When the In3Zr2(1 0 0) surface in P4/m is calculated with r2SCAN+rVV10, the work function is 4.31 eV.
When SnInCa2 in Amm2 is calculated with r2SCAN, the volume is 30.8 Å³ per atom.
We ran r2SCAN on Ca23Hf4TaO32 in Cmmm and found that its bulk modulus is 110 GPa.
When a neutral copper vacancy (VCu) in chalcopyrite GaCuS2 is calculated with r2SCAN, the change of the net moment by a vacancy is 0.00 μB.
We ran r2SCAN+rVV10 on the Sn3SbSe6(1 0 -2) surface in P2_1/m and found that its work function is 4.97 eV.
When Hg2Cd3SeS4 in Cm is calculated with r2SCAN+rVV10, the volume is 25.9 Å³ per atom.
When HgCd2O3 in C2/m is calculated with r2SCAN, the density is 8.90 g/cm³, the energy above competing phases is 6 meV/atom and the cohesive energy is 2.84 eV/atom.
We ran r2SCAN on MgSr2Ge2O7 melilite and found that its shear modulus is 39 GPa and its Young's modulus is 101 GPa.
We ran HSE06 on Cu2GaAlTe4 in I-4 and found that its theoretical band gap is 1.56 eV. Experimentally, Cu2GaAlTe4 (alloy, I-42d) has a band gap of 1.42 eV (nanostructure).
When AlRh5Ti2 in Pbam is calculated with PBEsol, the shear modulus is 111 GPa and the Young's modulus is 289 GPa.
We ran r2SCAN on Al2Mg2S5 in P-3m1 and found that its volume is 20.2 Å³ per atom.
We ran HSE06 on Ga3CuAs2Te2 in P-4m2 and found that its theoretical band gap is 0.92 eV.